LDA gives manganese aluminium boride MAB phase (Cmmm) a magnetic moment of 0.12 Bohr magnetons per atom. LDA predicts that cubic perovskite barium ruthenium trioxide (remark: doubtful) has a magnetic moment of 0.19 Bohr magnetons per atom. Measurements on it find a saturation moment per atom of 0.16 μB (3C cubic perovskite). PBEsol gives fluorite-type chromium(II) hydride (remark: not the ground state) a magnetic moment of 0.25 Bohr magnetons per atom. LAK predicts that LaFeS₃ (R3m) (P = 6 GPa) has a magnetic moment of 0.00 Bohr magnetons per atom. PBE gives Nb₂NiSn₂ (Cmce) a magnetic moment of 0.00 Bohr magnetons per atom. PBE gives EuAgAs (P6₃/mmc) a magnetic moment of 2.33 Bohr magnetons per atom. In experiments on EuAgAs (P63/mmc), the saturation moment per atom is 2.25 μB (single crystal, in a saturating field, along c, 2 K, dc magnetization at 9 T). r2SCAN+rVV10 gives IrCu (P4/mmm) (lattice fixed to that of AlCu) (remark: doubtful) a magnetic moment of 0.48 Bohr magnetons per atom. rev-vdW-DF2+U predicts that KPrH₂ (P-3m1) (P = 1.5 GPa) has a magnetic moment of 0.51 Bohr magnetons per atom.